GFN1-xTB (tight binding) predicts that Bi4SnTe7 (P-3m1, #164) (+1.5% biaxial strain in the (0001) plane) has an atomic volume of 29.7 Å³/atom. DFT (PBEsol) gives InAlO3 (P63/mmc) (+1% biaxial strain in the (0001) plane) (remark: without LO-TO splitting) a highest-frequency Γ mode without LO–TO splitting of 766 cm^-1. SevenNet-l3i5 (machine-learned potential) gives Mg2SiO4 (Pbam, #55) an atomic volume of 9.1 Å³/atom. Experimentally, Mg2SiO4 (Pnma) has a volume of 10.37 Å³/atom (298 K, diffraction). HSE06@PBE predicts that Ge2InSbTe5 (Cm) has a theoretical E_gap of 0.53 eV.